DFT results

PdPtIr2Si4 (space group Pm); PET-MAD-S 1.6 (machine-learned potential); cell volume per atom: 14.6 A^3/atom
1T-platinum disulphide; GFN1-xTB (tight binding); cell volume per atom: 16.1 A^3/atom [measured: volume 18.26 Å³/atom (diffraction)]
Sn2Ge2SeTe3 (space group Cm), +1.6% uniaxial strain along [001]; HSE06@PBE; computed band gap: 0.60 eV
AlFe2V (space group Fm-3m); GGA-PBEsol; bulk modulus: 240 GPa
SiGe (space group Imm2); PET-OMat-S (machine-learned potential); cell volume per atom: 23.2 A^3/atom
NbHf5C3N3 (space group P3m1), -0.5% (0001) biaxial strain; GGA-PBE; D(E) averaged from about 0.4 eV below to about 0.4 eV above E_F: 0.255 states/eV per atom; energy difference ΔE with respect to the unstrained lattice: 1.040 meV per atom; mean biaxial stress (tension positive): -2.659 GPa
InGaSb2 (space group Cm), Cm order; PBE+D3 (remark: doubtful: it includes the strain energy of another functional's geometry); E_f: -0.12 eV atom⁻¹
HgCdSn2Te4 (space group Cm); PET-OMat-S (machine-learned potential); isotropic shear modulus μ (Hill approximation): 8.16 GPa; E_Hill: 20.91 GPa; ν (Hill average): 0.282; longitudinal wave velocity of the polycrystalline aggregate: 2.046 km s⁻¹; speed of sound (shear waves, polycrystal): 1.128 km s⁻¹; Debye temperature from elastic wave velocities: 115.1 K
HgAsNI2 (space group Amm2); HSE06@PBE; computed band gap: 1.95 eV
HgIr3N (space group Pm-3m); PET-OMat-S (machine-learned potential) (remark: without LO-TO splitting); highest Γ-point phonon frequency: 198 cm⁻¹
yttrium metaborate (space group Ibam), -2.4% (100) biaxial strain; r²SCAN+SOC; hole effective mass m_h* harmonically averaged over directions: 2.409 m_0; energy difference ΔE with respect to the unstrained lattice: 15.96 meV per atom; mean biaxial stress (tension positive): -11.36 GPa
AlGa3P2Sb2 (space group I2_12_12_1); GGA-PBE; theoretical density: 4.468 g/cm³; mean nearest-neighbor separation: 2.491 Å; cell length a: 5.850 Å; b lattice parameter: 5.852 Å; lattice parameter c: 23.52 Å